SnWS2Se2, sheet
functional: DFT-r2SCAN
electronic DOS in a window of about ±0.2 eV centered on the Fermi energy: 0.281 states/eV per atom

InGaAl2N4 (space group P-42m), +3% biaxial strain in the (100) plane
functional: DFT (LDA)
unit cell dimension c: 4.648 Å
mass density: 5.165 g/cm3
avg. NN distance r_NN: 1.946 Å
shortest Ga nearest-neighbour distance: 1.971 Å
distance from gallium to the furthest atom in its first coordination sphere: 1.971 Å
lattice strain perpendicular to the (100) planes: -3.621 %

orthorhombic BaBr2 (space group Pnma), at 8 GPa
functional: SevenNet-0+D3(BJ) (machine-learned potential)
remark: doubtful: it relaxed to a cell whose proportions differ from the given one's by over 8%
average volume per atom: 27.5 Å³/atom
experimental value: BaBr2 (Pnma) at ambient pressure: volume 33.90 Å³/atom (diffraction)

AuWK2F6 (space group Fm-3m)
functional: DFT-PBE
remark: doubtful: a missing or small moment may come from starting with too little spin, or none
E_f: -2.08 eV/atom

orthorhombic MgSiN2 (space group Pna21), +1% uniaxial strain along [100]
functional: DFT-PBE
electron effective mass m*: 0.35 m₀

wurtzite CdTe (space group P63mc)
functional: SevenNet-l3i5 (machine-learned potential)
elastic modulus C44: 10.11 GPa
polycrystalline Poisson's ratio ν (Hill average): 0.361
longitudinal acoustic velocity (polycrystalline average): 3.074 km s⁻¹
transverse sound velocity v_t of the polycrystalline aggregate: 1.434 km s⁻¹
Debye temperature from elastic constants: 145.1 K
experimental value: CdTe (F-43m): Debye temperature 158 K (from elastic constants, from measured elastic constants); CdTe (zincblende, F-43m): Poisson's ratio 0.41, longitudinal speed of sound 3.35 km/s, transverse speed of sound 1.7 km/s (300 K)

Ti3HfO8 (space group Pm), (001) in-plane biaxial strain of +1%
functional: HSEsol
theoretical VBM–CBM gap: 4.36 eV

TiTa2ZrSi4 (space group Pmm2), -0.75% uniaxial strain parallel to [010]
functional: MACE-MPA-0 (machine-learned potential)
average volume per atom: 16.0 Å³/atom

LaB3O6 (space group C2)
functional: DFT-PBE
average volume per atom: 12.0 Å³/atom
experimental value: LaB3O6 (C2/c): volume 10.53 Å³/atom (diffraction)

Cd2CaAs2 (space group P-3m1), (0001) in-plane biaxial strain of +1.5%
functional: MACE-MPA-0 (machine-learned potential)
remark: without LO-TO splitting
highest phonon wavenumber at q = 0 (without LO–TO splitting): 156 cm^-1

Pd3Pt2Ge2Si3 (space group P3m1)
functional: DFT-PBEsol
E_f: -0.23 eV/atom

SnSiO4 (space group F222), -1% biaxial strain in the (001) plane
functional: PBE+D3(BJ)
electron effective mass m*: 0.61 m₀

Zr3Ti3Hg2 (space group R32)
functional: rSCAN
remark: doubtful: it includes the strain energy of another functional's geometry
E_f: -0.13 eV/atom

TiSiN2O (space group Cc)
functional: DFT-r2SCAN
remark: doubtful
hole conductivity effective mass (directional harmonic mean): 2.545 m₀

Sn2CSi (space group Pmm2)
functional: DFT-PBE
E_f: 0.47 eV/atom

cubic HfO2 (space group Fm-3m), at 6 gigapascals
functional: HSE06@PBE
theoretical minimum direct band gap: 5.662 eV
experimental value: HfO2 (phase not stated) at ambient pressure: smallest direct gap 5.9 eV

InAuCl4 (space group C2/m)
functional: LAK
theoretical minimum direct band gap: 1.438 eV

PtPdSi2 (space group Pmn21)
functional: DFT-PBEsol
average volume per atom: 14.7 Å³/atom

Mo2ReTaP4 (space group Pmm2)
functional: DFT-PBE
cell length a: 3.198 Å
b: 3.255 Å
unit cell dimension c: 11.37 Å
mass density: 9.586 g/cm3
avg. NN distance r_NN: 2.466 Å
shortest P nearest-neighbour distance: 2.456 Å

Sc5InN6 (space group Cmmm), -2% biaxial strain in the (001) plane
functional: DFT-PBE
theoretical VBM–CBM gap: 0.27 eV

Bi3Eu (space group P4/mmm), (001) biaxial strain, ε_∥ = +1.5%, ε_⊥ = 0
functional: DFT-PBEsol
remark: doubtful: the k-mesh, or the interpolation on it, may be too coarse
avg. NN distance r_NN: 3.513 Å
shortest Bi nearest-neighbour distance: 3.513 Å
distance from bismuth to the furthest atom in its first coordination sphere: 3.516 Å

BaPbRu2O6 (space group Imm2)
functional: DFT (LDA)
E_f: -1.68 eV/atom

B20 NiSi (space group P213)
functional: DFT-PBEsol
average volume per atom: 11.2 Å³/atom
experimental value: NiSi (Pnma): volume 12.09 Å³/atom (diffraction)

LuSbV2O8 (space group I-4m2)
functional: PBE+U
E_f: -2.63 eV/atom